Simulation summary

CaPdSi [P2₁/c] by DFT (r2SCAN) -> superconducting energy gap 0.19 meV, relative variation of the superconducting energy gap Δ 57 %, London penetration depth λL 84 nm, coherence length ξ 290 nm, electronic specific heat coefficient γ including electron-phonon enhancement 4.1 mJ/(K² mol of formula units), D(EF) including both spins 0.38 per eV per atom
Er6Cu16Al7 [Fm-3m] by DFT (r2SCAN) (remark: without LO-TO splitting) -> ω_max(Γ) 339 cm-1
Zr₅CuSb₃ [P6₃/mcm] by DFT (r2SCAN) -> Zr-projected ⟨ωph⟩ 161 cm-1, Cu-projected ⟨ωph⟩ 144 cm-1, Sb-projected ⟨ωph⟩ 138 cm-1
ZrTi7N8 [Fm-3m] by DFT (r2SCAN) -> pressure coefficient of the highest-frequency mode 3.4 cm-1/GPa, mode Grüneisen parameter of the highest-frequency phonon 1.47, minimum mode Grüneisen parameter γ_min (ω ≥ 50 cm-1) 1.17, bulk modulus of elasticity 288 GPa
Na2SrMg(PO4)2 [C2/c] by DFT (r2SCAN) (remark: without LO-TO splitting) -> ω_max(Γ) 1176 cm-1
InB₅O₈(OH)₂ [C2], p-type transport by HSE06 with spin–orbit coupling (remark: The holes are so heavy that they may hop rather than move in bands, which the calculation assumes) -> thermopower at 300 K for a doping level of 1e+18 cm⁻³ 786 uV/K, thermopower at 300 K for a doping level of 1e+19 cm⁻³ 588 uV/K, thermopower at 300 K for a doping level of 1e+20 cm⁻³ 390 uV/K, thermopower at 300 K for a doping level of 1e+21 cm⁻³ 192 uV/K
Na₂ThF₆ [P321] by DFT (r2SCAN) -> calculated band-gap energy 7.35 eV
BaMg₄Si₃ [P4/mmm] by DFT (r2SCAN) (remark: may be too low, without LO-TO splitting) -> upper limit of the phonon spectrum 390 cm-1
Y2AgAuS4 [P-6m2] by r2SCAN and r2SCAN+rVV10 -> maximum Pockels coefficient r_max 0.01 pm/V, maximum electro-optic figure of merit n³r 0.06 pm/V, maximum electro-optic figure of merit n³r/ε (ε along the field) 0.01 pm/V
IrAsS [Pca2₁], p-type transport by r2SCAN with spin–orbit coupling -> (PF/τ)_max (300 K) 26 ×10¹⁰ W/(m K² s), (PF/τ)_max (600 K) 55 ×10¹⁰ W/(m K² s), (PF/τ)_max (900 K) 71 ×10¹⁰ W/(m K² s)
La₂WO₆ [Pmn2₁] by DFT (r2SCAN) -> mean atomic volume 15.1 Å3/atom [observed: volume 15.04 Å³/atom (298 K, diffraction)]
sodium hexafluoroarsenate [Fm-3m], p-type transport by HSE06 with spin–orbit coupling (remark: The holes are so heavy that they may hop rather than move in bands, which the calculation assumes) -> thermopower at 300 K for a doping level of 1e+18 cm⁻³ 849 uV/K, thermopower at 300 K for a doping level of 1e+19 cm⁻³ 651 uV/K, thermopower at 300 K for a doping level of 1e+20 cm⁻³ 452 uV/K, thermopower at 300 K for a doping level of 1e+21 cm⁻³ 254 uV/K
Fe12O13 [P1], at 300 K by r2SCAN+U -> a-axis phonon thermal conductivity κph 4.5 W m⁻¹ K⁻¹, phonon thermal conductivity along b 4.4 W m⁻¹ K⁻¹, lattice thermal conductivity along the c axis 4.0 W m⁻¹ K⁻¹
strontium yttrium oxide [Fd-3m] by DFT (r2SCAN) -> averaged Sr self-IFC 137 N/m, averaged Y self-IFC 239 N/m, averaged O self-IFC 146 N/m
Bi₂Cu₂O₂SeS [P4mm] by HSE06 with spin–orbit coupling -> thermoelectric power of the undoped crystal at 600 K with density-of-states scattering -665 uV/K, thermoelectric power of the undoped crystal at 900 K with density-of-states scattering -445 uV/K
SmMnSbO [P4/nmm], at 300 K by DFT (r2SCAN) -> a-axis phonon thermal conductivity κph 7.4 W m⁻¹ K⁻¹, phonon thermal conductivity along b 7.4 W m⁻¹ K⁻¹, lattice thermal conductivity along the c axis 2.9 W m⁻¹ K⁻¹